DFT results

When unstrained Cs2O (R-3m) is measured, the volume is 33.10 Å³/atom (diffraction). When anti-CdCl2-type caesium oxide (-1.5% biaxial strain in the (0001) plane) is calculated with DFT-LDA, the volume per atom is 30 Å^3/atom.
We ran PET-OMat-S (machine-learned potential) on SrAu2Ga2 [P4/nmm] (at 2 GPa) and found that its volume per atom is 22 Å^3/atom.
We ran DFT (PBEsol) on Co2AuCuN [P4/mmm] (remark: not the ground state) and found that its volume per atom is 11 Å^3/atom.
When Na2SnS2Te [Imm2] is calculated with DFT (PBEsol), the volume per atom is 32 Å^3/atom.
We ran r2SCAN meta-GGA on Pt3AuGa4 [P4/mmm] and found that its volume per atom is 15 Å^3/atom.
As measured, Sb2O3 (Fd-3m) at ambient pressure has a volume of 17.10 Å³/atom (diffraction). When antimony(III) oxide [P21/m] (at 2 GPa) is calculated with r²SCAN+D3(BJ), the volume per atom is 16 Å^3/atom.
We ran MS-B86bl on HfPd8 [I4/mmm] and found that its volume per atom is 15 Å^3/atom.
We ran DFT (PBEsol) on CaLaZn [I4mm] (-1.6% uniaxial strain along [100]) and found that its volume per atom is 29 Å^3/atom.
We ran HSE12 on Pt2PdNi3 [P3m1] (remark: doubtful) and found that its volume per atom is 14 Å^3/atom.
We ran r²SCAN+rVV10 on V2AlN [P63/mmc] and found that its volume per atom is 11 Å^3/atom.
We ran DFT (PBEsol) on Cr5Al [C2/m] and found that its volume per atom is 12 Å^3/atom.
We ran r²SCAN+D3(BJ) on Mo2SSe3 [P3m1] (-3% biaxial strain in the (0001) plane) and found that its volume per atom is 19 Å^3/atom.
We ran optB88-vdW on Li4NI [P4/nmm] and found that its volume per atom is 22 Å^3/atom.
We ran vdW-DF-C09 on Li3NbS2Se2 [Cmm2] and found that its volume per atom is 29 Å^3/atom.
We ran r2SCAN meta-GGA on Cu3CS4 [I-42m] and found that its volume per atom is 15 Å^3/atom.
When CaSc2TiP4 [P2/m] is calculated with MACE-MPA-0 (machine-learned potential), the volume per atom is 19 Å^3/atom.
When Ta4Fe2B [Fd-3m] is calculated with DFT (PBE), the volume per atom is 15 Å^3/atom.
When HfTi2Se6 [C2/m] is calculated with DFT (PBEsol), the volume per atom is 23 Å^3/atom.
We ran HSE12s on TiNb2CrN4 [R3m] (remark: doubtful) and found that its volume per atom is 10 Å^3/atom.
We ran r²SCAN+D3(BJ) on Nb2Re2S5Te3 [P3m1] (-2% biaxial strain in the (0001) plane) and found that its volume per atom is 20 Å^3/atom.
When LiLa2O3H [Immm] is calculated with r2SCAN meta-GGA, the volume per atom is 12 Å^3/atom.
We ran rigid-ion Morse (force field) on CaMgSn2O6 [Pmn21] and found that its volume per atom is 12 Å^3/atom.
When VSnS3Se [Ima2] is calculated with r2SCAN meta-GGA, the volume per atom is 22 Å^3/atom.
We ran r2SCAN meta-GGA on HfZr2VN4 [C2] (no spin) and found that its volume per atom is 11 Å^3/atom.
We ran DFT (PBEsol) on Mo2CoPtAl8 [R3] and found that its volume per atom is 15 Å^3/atom.
We ran r2SCAN meta-GGA on Zr3TaC2N2 [R-3m] (+1% biaxial strain in the (0001) plane) and found that its volume per atom is 12 Å^3/atom.
When TaMoAsP [Imm2] (-0.75% uniaxial strain along [100]) is calculated with r2SCAN meta-GGA, the volume per atom is 16 Å^3/atom.
We ran rigid-ion Morse (force field) on Er2Zr2O7 [C2/m] and found that its volume per atom is 17 Å^3/atom.
When TlAlO2 (R-3m) is measured, the volume is 14.90 Å³/atom (diffraction). We ran DFT (PBEsol) on TlAlO2 [Ima2] and found that its volume per atom is 15 Å^3/atom.
Experiment gives Gd2CCl2 (P-3m1) a volume of 23.20 Å³/atom (diffraction). When 1T-Gd2CCl2 is calculated with r²SCAN+D3(BJ), the volume per atom is 22 Å^3/atom.
We ran PET-MAD-S 1.6 (machine-learned potential) on ScPd5Sb [P4/mmm] and found that its volume per atom is 17 Å^3/atom.
We ran r2SCAN meta-GGA on YPd2Bi [Fm-3m] and found that its volume per atom is 21 Å^3/atom.